{"compound": "MgV2Rh3", "space_group": "P4/mmm", "system": "in the MgTi2Rh3 lattice", "method": "DFT-PBEsol", "density of states within about 0.2 eV of the Fermi level [states/eV per atom]": 1.232, "spin polarisation near the Fermi level [%]": 46.85, "largest spin moment on one atom [μB]": 0.877, "Drude plasma energy (mean over directions) [eV]": 3.399, "Drude plasma energy (in the basal plane) [eV]": 3.937, "Drude plasma energy (along c) [eV]": 1.912}
{"compound": "Mg2NbPd3", "space_group": "P4/mmm", "method": "hybrid DFT (HSE06)", "density of states within about 0.2 eV of the Fermi level [states/eV per atom]": 0.347, "shear modulus (Hill average) [GPa]": 62.76, "Young's modulus (Hill average) [GPa]": 161.8, "elastic constant C11 [GPa]": 229.2, "elastic constant C12 [GPa]": 63.58, "elastic constant C13 [GPa]": 100.1}
{"compound": "W2Al", "space_group": "I4/mcm", "method": "optB88-vdW", "density of states within about 0.2 eV of the Fermi level [states/eV per atom]": 0.629, "shear modulus (Hill average) [GPa]": 100.2, "Young's modulus (Hill average) [GPa]": 261.9, "elastic constant C11 [GPa]": 334.0, "elastic constant C12 [GPa]": 205.6, "elastic constant C13 [GPa]": 145.9}
{"compound": "Ti2ZnGa3", "space_group": "R-3m", "method": "DFT (r2SCAN)", "density of states within about 0.2 eV of the Fermi level [states/eV per atom]": 0.563, "Drude plasma energy (mean over directions) [eV]": 2.586, "Drude plasma energy (in the basal plane) [eV]": 2.657, "Drude plasma energy (along c) [eV]": 2.438, "resistivity times mean free path, ρλ (mean over directions) [10⁻¹⁶ Ω m²]": 20.88, "resistivity times mean free path, ρλ (in the basal plane) [10⁻¹⁶ Ω m²]": 20.04}
{"compound": "Nb5Pt", "space_group": "Cmmm", "method": "DFT (r2SCAN)", "density of states within about 0.2 eV of the Fermi level [states/eV per atom]": 0.766, "shear modulus (Hill average) [GPa]": 67.88, "Young's modulus (Hill average) [GPa]": 182.8, "Poisson's ratio (Hill average)": 0.347, "longitudinal speed of sound in a polycrystal [km/s]": 5.255, "transverse speed of sound in a polycrystal [km/s]": 2.544}
{"compound": "LiRhPdZn", "space_group": "F-43m", "method": "DFT (r2SCAN)", "density of states within about 0.2 eV of the Fermi level [states/eV per atom]": 0.490, "mean Fermi velocity [10⁵ m/s]": 5.757}
{"compound": "Al2ZrN2", "space_group": "R-3m", "method": "r2SCAN+D3(BJ)", "density of states within about 0.2 eV of the Fermi level [states/eV per atom]": 0.215}
{"compound": "Ba2FeAgO6", "space_group": "Fm-3m", "method": "MS-PBEl", "remark": "not the ground state", "density of states within about 0.2 eV of the Fermi level [states/eV per atom]": 0.432, "spin polarisation near the Fermi level [%]": -45.99, "largest spin moment on one atom [μB]": 2.547}
{"compound": "Y3Cu2Ag", "space_group": "P4/mmm", "method": "hybrid DFT (HSE06)", "density of states within about 0.2 eV of the Fermi level [states/eV per atom]": 0.499}
{"compound": "ThCr2Si2-type SrCo2Si2", "system": "+1% equibiaxial strain in (001)", "method": "HSE12", "density of states within about 0.2 eV of the Fermi level [states/eV per atom]": 0.183, "energy relative to the unstrained cell [meV/atom]": 2.237, "mean in-plane stress, positive in tension [GPa]": 2.314}
{"compound": "LaAu5", "space_group": "P4/mmm", "method": "MS2", "density of states within about 0.2 eV of the Fermi level [states/eV per atom]": 0.346}
{"compound": "ScTaC2", "space_group": "R3m", "method": "OFR2", "density of states within about 0.2 eV of the Fermi level [states/eV per atom]": 0.303, "mean Fermi velocity [10⁵ m/s]": 2.256}
{"compound": "Co2FeSi", "space_group": "Fm-3m", "system": "-2.4% uniaxial strain along [001]", "method": "r2SCAN+SOC", "density of states within about 0.2 eV of the Fermi level [states/eV per atom]": 0.227, "largest spin moment on one atom [μB]": 3.082, "largest orbital moment on one atom, in size [μB]": 0.038, "measured": "unstrained Co2FeSi (L2_1 full Heusler, Fm-3m): ordered moment 2.6 μB (for Fe, 300 K, XMCD at L2)"}
{"compound": "SiSn", "space_group": "Cm", "method": "PBEsol+D3(BJ)", "density of states within about 0.2 eV of the Fermi level [states/eV per atom]": 0.080}
{"compound": "Mg5Au", "space_group": "P4/mmm", "system": "on the lattice of Mg5Ni", "method": "DFT (r2SCAN)", "density of states within about 0.2 eV of the Fermi level [states/eV per atom]": 0.343, "Drude plasma energy (mean over directions) [eV]": 7.533, "Drude plasma energy (in the basal plane) [eV]": 7.650, "Drude plasma energy (along c) [eV]": 7.292, "resistivity times mean free path, ρλ (mean over directions) [10⁻¹⁶ Ω m²]": 10.36, "resistivity times mean free path, ρλ (in the basal plane) [10⁻¹⁶ Ω m²]": 9.941}
{"compound": "SrZrCo2", "space_group": "P4/mmm", "method": "HSE12s", "density of states within about 0.2 eV of the Fermi level [states/eV per atom]": 0.579, "spin polarisation near the Fermi level [%]": -10.49, "largest spin moment on one atom [μB]": 1.882}
{"compound": "SnGe5", "space_group": "Imm2", "system": "biaxially strained by +4.5% in the (010) plane, cell otherwise fixed", "method": "rSCAN", "density of states within about 0.2 eV of the Fermi level [states/eV per atom]": 0.048}
{"compound": "corundum-type vanadium sesquioxide", "space_group": "R-3c", "method": "r2SCAN+rVV10", "density of states within about 0.2 eV of the Fermi level [states/eV per atom]": 0.516, "spin polarisation near the Fermi level [%]": 100, "largest spin moment on one atom [μB]": 1.657, "measured": "ordered moment 1.2 μB (for V)"}
{"compound": "platinum digermanide", "space_group": "Fm-3m", "system": "in the PtSn2 lattice", "method": "r2SCAN+rVV10", "density of states within about 0.2 eV of the Fermi level [states/eV per atom]": 0.478, "Drude plasma energy (mean over directions) [eV]": 6.033, "resistivity times mean free path, ρλ (mean over directions) [10⁻¹⁶ Ω m²]": 11.68}
{"compound": "WAu6Sn", "space_group": "P4/mmm", "method": "rMGGAC", "density of states within about 0.2 eV of the Fermi level [states/eV per atom]": 0.475}
{"compound": "delta-Al3Ni2", "space_group": "P-3m1", "system": "+1.5% shear strain between [0001] and [11-20]", "method": "vdW-DF2", "density of states within about 0.2 eV of the Fermi level [states/eV per atom]": 0.272, "energy relative to the unstrained cell [meV/atom]": 0.767, "shear stress [GPa]": 1.123}
{"compound": "Ge2Si5C", "space_group": "Cmm2", "method": "hybrid DFT (HSE06)", "density of states within about 0.2 eV of the Fermi level [states/eV per atom]": 0.017}
{"compound": "HfFeGa5", "space_group": "P4/mmm", "system": "-2.4% [100] uniaxial strain", "method": "AM05", "density of states within about 0.2 eV of the Fermi level [states/eV per atom]": 0.355}
{"compound": "L10 manganese aluminum", "system": "-1% [100] uniaxial strain", "method": "DFT (r2SCAN)", "density of states within about 0.2 eV of the Fermi level [states/eV per atom]": 0.503, "mean Fermi velocity [10⁵ m/s]": 5.525, "spin polarisation near the Fermi level [%]": -43.56, "largest spin moment on one atom [μB]": 2.900, "energy relative to the unstrained cell [meV/atom]": 0.904, "uniaxial stress, positive in tension [GPa]": -2.397, "measured": "unstrained MnAl (τ, P4/mmm): ordered moment 1.94 μB (for Mn)"}
{"compound": "CaCu", "space_group": "Pm-3m", "method": "AM05", "density of states within about 0.2 eV of the Fermi level [states/eV per atom]": 0.749, "mean Fermi velocity [10⁵ m/s]": 6.033, "Drude plasma energy (mean over directions) [eV]": 6.380, "resistivity times mean free path, ρλ (mean over directions) [10⁻¹⁶ Ω m²]": 8.722}
{"compound": "CaHf2Ir2", "space_group": "I4/mmm", "method": "rSCAN", "density of states within about 0.2 eV of the Fermi level [states/eV per atom]": 0.634}
{"compound": "BaZnNiGa", "space_group": "R3m", "method": "GAM", "density of states within about 0.2 eV of the Fermi level [states/eV per atom]": 0.660, "mean Fermi velocity [10⁵ m/s]": 4.447}
{"compound": "TaMo8", "space_group": "I4/mmm", "system": "at 1.5 GPa", "method": "WC", "density of states within about 0.2 eV of the Fermi level [states/eV per atom]": 0.530}
{"compound": "Ba2FeAuN", "space_group": "P4/mmm", "method": "r2SCAN+rVV10", "density of states within about 0.2 eV of the Fermi level [states/eV per atom]": 0.564, "spin polarisation near the Fermi level [%]": -27.38, "largest spin moment on one atom [μB]": 2.570}
{"compound": "Sn3C", "space_group": "P6_3mc", "method": "DFT (r2SCAN)", "density of states within about 0.2 eV of the Fermi level [states/eV per atom]": 0.408}
{"compound": "GeS2", "space_group": "P63/mmc", "method": "rev-vdW-DF2", "density of states within about 0.2 eV of the Fermi level [states/eV per atom]": 0.420, "energy relative to the I-42d structure [meV/atom]": 391.9}
{"compound": "NbCuNi6", "space_group": "Cmmm", "system": "under an applied pressure of 8 GPa", "method": "DFT (r2SCAN)", "density of states within about 0.2 eV of the Fermi level [states/eV per atom]": 0.984}